DFT results

1. lithium thallium manganese bromide (Li2TlMnBr6) (space group P-1), V_{Br}⁰ (site 3 of 3), 30-atom cell: hybrid DFT (HSE06) calculated widest band gap in the vicinity of the Fermi level 2.330 eV, calculated gap between the highest occupied and lowest unoccupied levels 0.411 eV, cell spin magnetic moment 13 Bohr magnetons, highest spin magnetic moment among all atomic sites 4.613 Bohr magnetons
2. LuCuO2 (space group R-3m), Hf substituting for Lu, 1 in 7: hybrid DFT (HSE06) calculated widest band gap in the vicinity of the Fermi level 3.648 eV, calculated gap between the highest occupied and lowest unoccupied levels 0.000 eV
3. YGe2TaO8 (space group I-4): hybrid DFT (HSE06) calculated widest band gap in the vicinity of the Fermi level 5.127 eV, calculated gap between the highest occupied and lowest unoccupied levels 5.127 eV
4. Ca2Al2O5 (space group Ima2), Ag substituting for Al (6-fold site), 25% Ag: HISS (remark: doubtful) calculated widest band gap in the vicinity of the Fermi level 2.878 eV
5. rubidium rhodium fluoride (Rb2RhF6) (space group P-3m1): HSE12 (remark: doubtful) calculated widest band gap in the vicinity of the Fermi level 2.933 eV
6. beta-HgS (space group F-43m), Te_{Hg}, 1 in 16: hybrid DFT (HSE06) (remark: doubtful) calculated widest band gap in the vicinity of the Fermi level 0.439 eV; vs observed: HgS (F-43m): optical gap = 0.54 eV (film, absorption edge from transmission and reflection)
7. MgCd6SeTe6 (space group R3m), Zn_{Cd} (site 4 of 6), 5.56% Zn: PBE0 (remark: doubtful: differences from other cells or methods may come from unequal k-meshes, smearings or other settings) calculated widest band gap in the vicinity of the Fermi level 2.237 eV, calculated gap between the highest occupied and lowest unoccupied levels 2.237 eV
8. SeO2 (space group Pmc21): r2SCAN+D3(BJ) calculated widest band gap in the vicinity of the Fermi level 3.745 eV, calculated gap between the highest occupied and lowest unoccupied levels 3.745 eV